First-principles data

orthorhombic tridymite (silicon dioxide) (C2221, #20) | r2SCAN meta-GGA | total (electronic + ionic) dielectric constant 4 [experimental value: SiO2 (amorphous, fused quartz): static permittivity 3.78 (at 1 kHz)]
NbTaK2O6 (P4/mmm, #123), +4.5% uniaxial strain along [100], other dimensions held | PET-OMat-S (machine-learned potential) | strain energy 27.36 meV/atom | uniaxial stress (+ tensile, − compressive) 13.68 GPa
B20 PtAl (P213) | optB88-vdW (remark: doubtful) | density of states within about 0.2 eV of the Fermi energy 0.184 states/eV per atom
Nb2LiNaO6 (R3, #146), +3% uniaxial strain along [0001] | DFT-LDA (remark: doubtful: the result may have an error that comes from the set-up or the analysis) | electron band mass 1.55 m_e
WNbC2 (R-3m, #166) | DFT (PBEsol) | mean atomic volume 11 Å^3/atom
Li5In3O4 (Cm, #8) | MACE-MPA-0 (machine-learned potential) | ΔHf -1.4 eV atom⁻¹
hexagonal boron nitride, +1.5% uniaxial strain along [1-100] | rev-vdW-DF2 | strain energy 5.039 meV/atom | uniaxial stress (+ tensile, − compressive) 12.25 GPa
ordered W0.5Mo0.5Se2 (P-6m2, #187), +2.4% biaxial strain in the (0001) plane, other dimensions held | PBE+D3(BJ) | strain energy 15.31 meV/atom | direction-averaged in-plane stress σip (positive for tension) 5.041 GPa
AlGa2P3 (I-4m2, #119), +0.75% biaxial strain in the (001) plane | HSE06@PBE | computed energy band gap 2.2 eV
PtTiS4 (P3m1, #156) | PBE+D3(BJ) (remark: doubtful) | Voigt–Reuss–Hill shear modulus 26.85 GPa | Young's modulus (Voigt–Reuss–Hill average) 66.89 GPa | elastic stiffness constant C11 152.9 GPa | elastic stiffness constant C12 44.25 GPa | elastic stiffness constant C13 16.67 GPa | elastic stiffness constant C33 36.12 GPa
NiPdPt2Si4 (Pm, #6), at 10 GPa | DFT (PBE) | mean atomic volume 14 Å^3/atom
NiO (P42/mmc), -1% uniaxial strain along [100] | DFT-LDA (remark: without LO-TO splitting) | ω_max(Γ) 693 cm^-1 [experimental value: unstrained NiO (R-3m): highest zone-centre phonon 398.6 cm⁻¹ (295 K, infrared reflectivity)]
HfNbTi2O8 (Pm), +3.6% shear strain between [100] and [010] | DFT (PBE) | highest spin magnetic moment among all atomic sites 0.284 Bohr magnetons | strain energy 4.585 meV/atom | shear stress σs 3.464 GPa
ordered Al0.5Ga0.5N (P3m1, #156), -1.5% uniaxial strain along [1-100], other dimensions held | DFT (PBE) | electron band mass 0.23 m_e
gamma-triphosphorus pentanitride (Imm2, #44) | HSE06@PBE | computed minimum vertical band gap 4.864 eV
CrTiCN (Cm) | r²SCAN+rVV10 | magnetic moment per atom 0.0 Bohr magnetons per atom
InAlO3 (R3m), -1% biaxial strain in the (11-20) plane | MACE-MPA-0 (machine-learned potential) | strain energy 1.989 meV/atom | direction-averaged in-plane stress σip (positive for tension) -2.837 GPa
CrVO4-type ferric phosphate, spins ferromagnetic | LDA+U | highest spin magnetic moment among all atomic sites 4.219 Bohr magnetons [experimental value: FePO4 (Pnma): ordered moment 4.15 μB (for Fe, at 2 K, by neutron diffraction, on a powder)]
zirconium nitride chloride (R-3m, #166), -3% biaxial strain in the (0001) plane | r²SCAN+D3(BJ) | mean atomic volume 17 Å^3/atom [experimental value: unstrained ZrNCl (R-3m): volume 17.29 Å³/atom (diffraction)]
VHf3O8 (Immm, #71) | DFT (PBEsol) | density 8.456 g/cm³ | average nearest-neighbor distance 1.988 Å | lattice constant a 6.248 Å | lattice parameter b 6.696 Å | c 6.706 Å | mean distance d_avg of the 6 nearest atoms from the V site 1.956 Å
FeBi2ScO6 (R3, #146), +1% biaxial strain in the (0001) plane | SevenNet-0 (machine-learned potential) | strain energy 1.886 meV/atom | direction-averaged in-plane stress σip (positive for tension) 2.215 GPa
AgScPt3O8 (R3m) | PW91 | mean atomic volume 13 Å^3/atom
ReMoS3Se (P3m1, #156), +1.5% biaxial strain in the (0001) plane | PBE+D3(BJ) | lattice constant a 3.182 Å | c 12.20 Å | density 7.099 g/cm³ | average nearest-neighbor distance 2.422 Å | minimum first-shell coordination distance d_min of Re 2.367 Å | longest Re–X distance (X = first-shell neighbor) 2.578 Å
BiSb3S2Te4 (Cm), +0.8% uniaxial strain along [100] | revPBE+D3(BJ) | computed energy band gap 0.2 eV
InAl2Ga3Sb6 (Cm, #8) | DFT (PBEsol) | density of states within about 0.4 eV of the Fermi energy 0.398 states/eV per atom
Ni2AgGe (Fm-3m) | DFT (PBEsol) | density of states within about 0.2 eV of the Fermi energy 0.578 states/eV per atom | Fermi-surface average of vF 5.679 10⁵ m/s | Voigt–Reuss–Hill shear modulus 10.24 GPa | Young's modulus (Voigt–Reuss–Hill average) 30.12 GPa | elastic stiffness constant C11 180.7 GPa | elastic stiffness constant C12 171.5 GPa
cubic BaTiO3 (Pm-3m) | r2SCAN meta-GGA | K0 181 GPa [experimental value: bulk modulus 200 GPa (cubic perovskite)]
1T-HfSe2 (P-3m1) | optB88-vdW | mean atomic volume 25 Å^3/atom
Sn4CuAu3 (P2/m, #10), -2% uniaxial strain along [001] | r2SCAN meta-GGA | density of states within about 0.2 eV of the Fermi energy 0.312 states/eV per atom | strain energy 1.786 meV/atom | uniaxial stress (+ tensile, − compressive) -1.341 GPa
CaMnGeO5 (C2/c) | PBE+U | highest spin magnetic moment among all atomic sites 3.110 Bohr magnetons
Sn8CuCo (C222, #21) | optB86b-vdW | mean atomic volume 23 Å^3/atom
MoWS2Se2 (Cm, #8), +1.5% biaxial strain in the (100) plane | r²SCAN+rVV10 (remark: doubtful) | electron band mass 0.60 m_e